{"formula": "Ba2CrOsO6", "sg": "P6_3mc, no. 186", "xc": "r2SCAN meta-GGA", "volume [Å³ per atom]": 13.4}
{"formula": "Ra2AcBiO6", "sg": "R-3", "xc": "r2SCAN meta-GGA", "volume [Å³ per atom]": 18.3}
{"formula": "PaOF3", "sg": "Pnma, no. 62", "xc": "r2SCAN+rVV10", "volume [Å³ per atom]": 16.2}
{"formula": "RbPbBr3", "sg": "P-1, no. 2", "xc": "r2SCAN+rVV10", "volume [Å³ per atom]": 37.3}
{"formula": "KHSO4", "sg": "P1, no. 1", "xc": "r2SCAN+rVV10", "volume [Å³ per atom]": 13.0, "experiment": "KHSO4 (Pbca): volume = 13.95 Å³/atom (diffraction)"}
{"formula": "PbGeF8", "sg": "C2/m", "xc": "r2SCAN meta-GGA", "volume [Å³ per atom]": 13.8}
{"formula": "ZrRh3B", "sg": "Pm-3m, no. 221", "xc": "r2SCAN meta-GGA", "volume [Å³ per atom]": 13.9}
{"formula": "Li4Fe5(PO4)6", "sg": "P1, no. 1", "xc": "r2SCAN+U", "volume [Å³ per atom]": 11.5}
{"formula": "CsLaYbTe3", "sg": "Cmcm, no. 63", "xc": "DFT (PBE)", "volume [Å³ per atom]": 45.0}
{"formula": "Rb2MoS3", "sg": "Cmcm, no. 63", "xc": "r2SCAN+rVV10", "volume [Å³ per atom]": 28.0}
{"formula": "Mg3Fe9Cr4O24", "sg": "R3", "xc": "r2SCAN meta-GGA", "volume [Å³ per atom]": 9.8}
{"formula": "Bi3O4Cl", "sg": "P4/mmm, no. 123", "xc": "r2SCAN+rVV10", "volume [Å³ per atom]": 17.2, "experiment": "Bi3O4Cl (C2/c): volume = 18.66 Å³/atom (293 K, diffraction)"}
{"formula": "YIrH6", "sg": "R-3m, no. 166", "xc": "r2SCAN meta-GGA", "volume [Å³ per atom]": 8.4}
{"formula": "Mn3Pd2F10", "sg": "Pnnm, no. 58", "xc": "r2SCAN+U", "volume [Å³ per atom]": 13.5}
{"formula": "K2NaInF6", "sg": "Fm-3m", "xc": "r2SCAN meta-GGA", "volume [Å³ per atom]": 15.6}
{"formula": "MnIn3P3Se", "sg": "R3m, no. 160", "xc": "r2SCAN meta-GGA", "volume [Å³ per atom]": 25.6}
{"formula": "MgCo5Al4", "sg": "C2/m, no. 12", "xc": "r2SCAN meta-GGA", "volume [Å³ per atom]": 11.6}
{"formula": "HfONH", "sg": "I4/m", "xc": "r2SCAN+D4", "volume [Å³ per atom]": 12.2}
{"formula": "BP3", "sg": "R-3m, no. 166", "xc": "r2SCAN meta-GGA", "volume [Å³ per atom]": 17.8}
{"formula": "Li3NiFeO5", "sg": "C2, no. 5", "xc": "r2SCAN meta-GGA", "volume [Å³ per atom]": 8.3}
{"formula": "CsWNF4", "sg": "P4cc", "xc": "r2SCAN meta-GGA", "volume [Å³ per atom]": 19.4}
{"formula": "Sr3CaMnO5", "sg": "C2/m, no. 12", "xc": "r2SCAN+U", "volume [Å³ per atom]": 15.2}
{"formula": "half-Heusler MgPtSn", "xc": "DFT (PBE)", "volume [Å³ per atom]": 21.4}
{"formula": "Ni6P", "sg": "Cmcm, no. 63", "xc": "DFT (PBE)", "volume [Å³ per atom]": 11.0}